Computed values

- VTa$_3$Si$_4$ [#47]: r²SCAN volume 15.0 Å³ per atom
- Cd$_2$Zn$_3$S$_3$Se$_2$ [#160], [0001] axis strained uniaxially by +1.5%: PBEsol energy relative to the unstrained cell 1.438 meV/atom, uniaxial stress, positive in tension 1.415 GPa
- Bi$_3$Sb [#8], [100] axis strained uniaxially by +1.5%: optB88-vdW (remark: doubtful) density of states within about 0.2 eV of the Fermi level 0.093 states/eV per atom
- Li2O [Pn-3m]: r²SCAN volume 11.9 Å³ per atom; vs experiment: Li2O (Fm-3m): volume = 8.26 Å³/atom (diffraction)
- AuCu$_2$Sn [#59]: PET-OMAD-S (machine-learned potential) volume 15.4 Å³ per atom
- SnCdSTe [#160]: LDA volume 24.8 Å³ per atom
- CdZn4S5 [R3m]: Stillinger-Weber (force field) lowest optical phonon at the zone centre (negative if imaginary) 46.77 cm⁻¹
- TaVSe5 [Pm]: r²SCAN theoretical band gap 0.41 eV
- MgCdScGa$_3$O$_8$ [#160]: revPBE theoretical band gap 2.50 eV
- TiTaRu$_2$ [#123]: PET-OMat-S (machine-learned potential) bulk modulus 225 GPa
- SrPd2AsGe [I4mm]: LDA (remark: doubtful: it includes the strain energy of another functional's geometry) formation energy -0.81 eV per atom
- WTiO$_4$ [#30], [100] axis strained uniaxially by -1.6%: PBEsol lattice constant a 4.862 Å, lattice constant b 4.650 Å, lattice constant c 5.640 Å, density 7.703 g/cm³, mean distance to the nearest neighbour 1.940 Å, shortest distance from O to its first shell of neighbours 1.925 Å
- Ge$_5$SiN$_8$ [#216], biaxial ε$_∥$ = -3%, (001) plane: PBE+D2 theoretical band gap 1.72 eV
- Ga$_4$Al$_3$As$_7$ [#8], Cm ordered phase, 48% dissimilar pairs: PBE formation energy -0.40 eV per atom
- rock-salt SrS [Fm-3m]: PBEsol volume 26.6 Å³ per atom; vs experiment: volume = 27.14 Å³/atom (diffraction)
- SnSi5C6 [C2], at 20 GPa: r²SCAN longest distance from Sn to its first shell of neighbours 2.077 Å, change in volume -7.826 %